Computed values

Formula; Space group; Case; measured; Functional; Remark; Result
BiInS3; No. 160; in the unit cell of BiInSe3; BiInS3 (Pnma): band gap = 1.3 eV (film, 500 nm, optical absorption); DFT (LDA); -; calculated smallest direct gap 1.109 eV
TaTi2; No. 227; -; -; DFT (r2SCAN); doubtful: it includes the strain energy of another functional's geometry; formation energy 0.20 eV/atom
CrSn2; No. 140; -; -; DFT (r2SCAN); doubtful: it includes the strain energy of another functional's geometry; formation energy 0.30 eV/atom
Ba2MnMoO6; No. 225; -; -; DFT-PBEsol; doubtful: the k-mesh, or the interpolation on it, may be too coarse; "shear modulus (Hill average) 44.10 GPa; Young's modulus (Hill average) 113.8 GPa; elastic constant C11 107.8 GPa; elastic constant C12 82.13 GPa"
Cd2Zn2SeTe3; No. 115; -; -; DFT-PBEsol; -; bulk modulus 48 GPa
TaTi3C4; No. 221; -; -; DFT (r2SCAN); -; "density of states within about 0.2 eV of the Fermi level 0.193 states/eV per atom; shear modulus (Hill average) 206.3 GPa; Young's modulus (Hill average) 498.4 GPa; elastic constant C11 566.9 GPa; elastic constant C12 143.4 GPa; elastic constant C44 202.7 GPa"
ReW3S4Te4; No. 6; -; -; rev-vdW-DF2; -; density of states within about 0.4 eV of the Fermi level 0.239 states/eV per atom
Cu2MnSiS3Se; No. 8; in the unit cell of Cu2CdSiS3Se; -; GW (G0W0@r²SCAN); -; calculated band gap 1.94 eV
Ta3W3Mo2; Immm; +1.2% uniaxial strain along [001]; -; PET-OMat-S (machine-learned potential); -; volume 16.8 Å³/atom
Ni2AuSn4; R-3m; +2.4% biaxial strain in the (11-20) plane; -; DFT (LDA); -; density of states within about 0.2 eV of the Fermi level 0.408 states/eV per atom
IrAuCd2In2; No. 123; -; -; DFT (r2SCAN); -; "density 10.45 g/cm³; mean distance to the nearest neighbour 2.754 Å; lattice constant a 4.522 Å; lattice constant c 26.23 Å; mean distance from the Ir site to its 8 nearest neighbours 2.742 Å"
Rb3TaSeTe3; No. 160; -; -; hybrid DFT (HSE06); -; "lattice constant a 12.73 Å; lattice constant c 7.340 Å; density 4.346 g/cm³; mean distance to the nearest neighbour 2.849 Å"
BaSrSnO4; No. 36; -; -; hybrid DFT (HSE06); -; calculated smallest direct gap 4.533 eV
W2GaC; No. 194; in the unit cell of Cr2GaC; -; DFT (r2SCAN); -; "mean distance to the nearest neighbour 2.156 Å; mean distance from the W site to its 3 nearest neighbours 2.037 Å"
ZnGa2GeO6; P-6m2; -; -; DFT (r2SCAN); -; "density 5.727 g/cm³; mean distance to the nearest neighbour 1.876 Å; lattice constant a 3.187 Å; lattice constant c 12.31 Å; mean distance from the Ga site to its 6 nearest neighbours 2.089 Å"
Ta2Mo2AgCu3; P4mm; -; -; DFT-PBEsol; -; volume 14.9 Å³/atom
InAs; No. 194; -; InAs (zincblende, F-43m): bulk modulus = 57.9 GPa; DFT (r2SCAN); -; bulk modulus 70 GPa
Ca5Pb4Al; No. 123; -; -; hybrid DFT (HSE06); -; formation energy -0.49 eV/atom
AlRhCu2Ni2; Imm2; -; -; PET-OMat-S (machine-learned potential); -; bulk modulus 169 GPa
Cu7Sn; No. 225; -; -; DFT-PBEsol; -; density of states within about 0.2 eV of the Fermi level 0.300 states/eV per atom
WMo2O8; No. 164; +3% isotropic strain within the (001) plane; -; r²SCAN+rVV10; -; "density of states within about 0.4 eV of the Fermi level 0.311 states/eV per atom; energy relative to the unstrained cell 11.63 meV/atom; mean in-plane stress, positive in tension 3.536 GPa"
NaCrTe2; No. 164; -; -; HISS; -; largest spin moment on one atom 3.432 μB
PbSnSeTe; No. 38; -; -; hybrid DFT (HSE06); -; calculated band gap 0.33 eV
TiBr2Cl; No. 38; -1% isotropic strain within the (100) plane; -; HSE06+D3; -; "calculated smallest direct gap 1.702 eV; energy relative to the unstrained cell 0.850 meV/atom; mean in-plane stress, positive in tension -0.191 GPa"